Computed values

rock-salt TiC (Fm-3m), P in dilute solid solution by DFT (r2SCAN) (remark: it replaces C) → heat of solution ΔH_sol at the solubility limit 1.60 eV, solute relaxation volume 10.0 Å³ per solute atom, strongest solute–vacancy binding energy among neighboring sites 0.09 eV
Er3CuSnS7 (P6_3), self-trapped hole polaron by DFT (r2SCAN) → polaron binding energy 0.17 eV, level position above the VBM 0.55 eV, lattice distortion energy 0.38 eV, activation energy for hopping 0.07 eV
InGaZnO4 (P2/m), Sn on Ga's site next to Zn on Ga's site, an ordered alloy by hybrid DFT (HSE06) → E_bind (p-type limit, E_F = E_v, positive if bound) 0.06 eV, E_bind (E_F = E_v + E_g/2, positive if bound) 0.55 eV, E_bind (n-type limit, E_F = E_c, positive if bound) 0.55 eV, E_bind (neutral defects, positive if bound) 2.92 eV
C6H5N2NaO6 (C2) by r²SCAN+rVV10 → exfoliation energy without layer relaxation 32.8 meV Å⁻², repeat distance per layer in the bulk 5.67 Å, shortest distance between atoms in adjacent layers 2.00 Å
Sr5Ti2N6 (C2/c), Tm_Sr defect, 8f site, fractional coordinates 0.16, 0.38, 0.72 by r²SCAN with HSE06 band edges (remark: further charges may be stable) → no-phonon line energy for hole trapping by the defect in charge state 0 2.22 eV, Franck–Condon relaxation energy on hole trapping by the 0 charge state 0.50 eV, mean phonon energy of the q → q + 1 hole-capture transition with q = 0 62 meV, lower-bound Huang-Rhys factor for capture of a hole by the defect with charge 0 8.1, classical energy barrier for hole capture by multiphonon emission at charge 0 1.49 eV, emission peak energy for radiative hole capture in charge state 0 1.72 eV
La4CuO7 (C2/m) by DFT (r2SCAN) → net magnetic moment μ 0.00 Bohr magnetons per atom
C4H6DyFO6 (C2/m) by r²SCAN+rVV10 → atomic volume 9.3 Å³ per atom [measured: volume = 9.98 Å³/atom (293 K, diffraction)]
C12H22CaO14 (C2), (201) surface, ending in H (out of HO) over O, HO (out of H3O), H2C2, 2 H (out of H3O), HC2, O (out of HO) and O by r²SCAN+rVV10 → out-of-plane displacement of outer hydrogen atoms (positive away from the slab centre) -0.18 Å
Y2Cu(SO4)2(TeO3)2(001) slab (P-1), top layer Y, then O by DFT (r2SCAN) → empty surface state depth below E_C 0.30 eV, mean in-plane tensile surface stress 0.8 N/m
wurtzite-kesterite Cu2ZnSiS4, H_i defect by hybrid DFT (HSE06) → transition level (1+/1−) above E_v 1.30 eV, transition level (1+/1−) below E_c 1.75 eV
V2AlC MAX phase (P6_3/mmc), Co in dilute solid solution by DFT (r2SCAN) (remark: it replaces Al) → heat of solution ΔH_sol at the solubility limit 0.93 eV, solute relaxation volume -2.4 Å³ per solute atom, magnetic moment m of the solute 1.9 Bohr magnetons
SrZnO2(102) slab (Pnma), top layer O, then ZnO, Zn and O, from the bulk band edges by hybrid DFT (HSE06) → ionisation energy 6.27 eV
CuBSe2 (Pna2_1), As_Se defect, crystallographic site 4a located at 0.11, 0.14, 0.61 by r²SCAN with HSE06 band edges → acceptor level (0/1−) above E_v 0.15 eV, acceptor level (0/1−) below E_c 2.45 eV
ScCrN2(10-11) slab (R-3m), top layer half a plane of Sc, then N, from the bulk band edges by hybrid DFT (HSE06) → conduction band minimum below the vacuum level 0.36 eV
LiCuCO3 (P2_1/c), F_O defect, Wyckoff 4e, x = 0.15, y = 0.24, z = 0.45 by hybrid DFT (HSE06) (remark: further charges may be stable) → transition level (1+/1−) above E_v 1.20 eV, transition level (1+/1−) below E_c 2.36 eV
BaMg3TiN4 (Cm), Va_Mg defect, crystallographic site 2a located at 0.37, 0, 0.19 by r²SCAN with HSE06 band edges (remark: further charges may be stable) → number of unpaired electrons (q = +4) 0.00, number of unpaired electrons (q = -1) 1, number of unpaired electrons (q = -2) 0.00
Cs2RbYF6(210) slab (Fm-3m), top layer F, then 2 Cs, from the bulk band edges by DFT (r2SCAN) → ionisation energy 7.50 eV
wurtzite AlN (P6_3mc), Va_Al–Be_Al complex by hybrid DFT (HSE06) (remark: Be_Al–v_Al can rearrange into a lower defect; v_Al can rearrange into a lower defect) → E_bind (E_F = E_v + E_g/2, positive if bound) -0.47 eV, E_bind (neutral defects, positive if bound) 0.70 eV
NiGe2 (Cmce), (001) surface, ending in Ge over 2 Ni by DFT (r2SCAN) → WF 4.75 eV
Ba4Au3Si20(110) slab (Pm-3n), top layer BaAu, then Si by DFT (r2SCAN) → WF 3.62 eV
ScSb3Te6 (R-3m), Mg_Sc defect, at the chemical potential limit most favorable to the defect by r²SCAN+rVV10 with HSE06 band edges → defect formation energy E^f for a mid-gap Fermi level -0.20 eV
YAM (Y4Al2O9), (110) surface plane, top layer O (out of 3 O), then Y, 2 O (out of 3 O) and O by DFT (r2SCAN) → position of filled surface states above the valence band edge 0.77 eV, empty surface state depth below E_C 0.65 eV, mean in-plane tensile surface stress 0.7 N/m
Zn2GaPN4 (I-4), interstitial Ga by r²SCAN with HSE06 band edges → number of unpaired electrons (q = +3) 0.00, number of unpaired electrons (q = +2) 1, number of unpaired electrons (q = +1) 0.00, number of unpaired electrons (q = 0) 1
ZnTeI (C2/m) by r²SCAN+rVV10 → atomic volume 33.1 Å³ per atom
Y0.5Sr0.5Si (Cmcm), random solid solution by DFT (r2SCAN) → formation energy from the elements -0.64 eV per atom
Ag2HgGeTe2S2(100) slab (C2), top layer Ag, then Te, from the bulk band edges by hybrid DFT (HSE06) → conduction band minimum below the vacuum level 4.35 eV
cubic Y2O3 (Ia-3), Va_O–Ca_Y complex by DFT (r2SCAN) (remark: at or just beyond a band edge in HSE06) → double acceptor level (1−/2−) above E_v 4.88 eV
Sr2V2O7 (C2/m), Va_V defect by r²SCAN with HSE06 band edges → acceptor level (0/1−) above E_v 2.75 eV, acceptor level (0/1−) below E_c 2.15 eV, double acceptor level (1−/2−) above E_v 2.89 eV, double acceptor level (1−/2−) below E_c 2.01 eV, triple acceptor level (2−/3−) above E_v 3.99 eV, triple acceptor level (2−/3−) below E_c 0.90 eV
ZrSnS3 (Pnma), S_i defect by r²SCAN+rVV10 with HSE06 band edges (remark: further charges may be stable) → emission FWHM at 300 K for hole capture in charge state -2 0.34 eV
wurtzite BeSe, Mn_Be defect by r²SCAN with HSE06 band edges (remark: further charges may be stable) → no-phonon line energy for hole trapping by the defect in charge state -1 3.73 eV, Franck–Condon relaxation energy on hole trapping by the -1 charge state 0.13 eV, emission peak energy for radiative hole capture in charge state -1 3.60 eV, emission FWHM at 300 K for hole capture in charge state -1 0.19 eV
Cu2TiSe3 (C2/m), Va_Ti defect, at the chemical potential limit most favorable to the defect by r²SCAN with HSE06 band edges (remark: further charges may be stable) → formation energy (charge +1, Fermi level at VBM) 2.84 eV, formation energy (charge 0, Fermi level at VBM) 2.25 eV, formation energy (charge -1, Fermi level at VBM) 2.28 eV, formation energy (charge -2, Fermi level at VBM) 2.38 eV, formation energy (charge -3, Fermi level at VBM) 3.46 eV
Cu2WO5(10-1) slab (C2/m), top layer O, then O by DFT (r2SCAN) → specific surface energy 0.29 J/m^2